Within PBEsol, orthorhombic Sc3In2N5 [Immm] is found to have a V/N of 12 Å³ per atom.

Al2NP [R3m] was studied in SevenNet-l3i5 (machine-learned potential), where its V/N equals 15 Å³ per atom.

Within PBEsol, hexagonal CaAgAs [P-62m] is found to have a V/N of 21 Å³ per atom. In experiments on it, the volume is 21.32 Å³/atom (diffraction).

BaSrF2Cl2 [Imma] was studied in PBE, where its V/N equals 22 Å³ per atom.

Within PET-OMat-S (machine-learned potential), orthorhombic Ni2GaSb [Pmn21] is found to have a V/N of 15 Å³ per atom.

HfTiTe4 [C2/m] was studied in PBE+D3(BJ), where its V/N equals 27 Å³ per atom.

Within MACE-MPA-0 (machine-learned potential), NbCo3 [P63/mmc] is found to have a V/N of 12 Å³ per atom.

cubic NaAg3Li4S4 [P-43m] was studied in PBE, where its V/N equals 19 Å³ per atom.

orthorhombic K3BiS4 [Cmc21] was studied in PBE, where its V/N equals 31 Å³ per atom.

Within BLYP, orthorhombic Li9Bi2Sb [Immm] is found to have a V/N of 19 Å³ per atom.

chalcopyrite CuGaTe2 [I-42d] was studied in SevenNet-0+D3(BJ) (machine-learned potential), where its V/N equals 27 Å³ per atom.

Within PBEsol, LiNb2O5 [Pmmn] is found to have a V/N of 12 Å³ per atom.

YScIn2N4 [Pmm2] was studied in r2SCAN, where its V/N equals 13 Å³ per atom.

tetragonal Li2ScInO4 [I-4m2] was studied in r2SCAN, where its V/N equals 11 Å³ per atom.

YSc2In2N5 [C2/m] was studied in rev-vdW-DF2, where its V/N equals 13 Å³ per atom.

Within PW91, Nb6BiSb [Pm-3] is found to have a V/N of 19 Å³ per atom.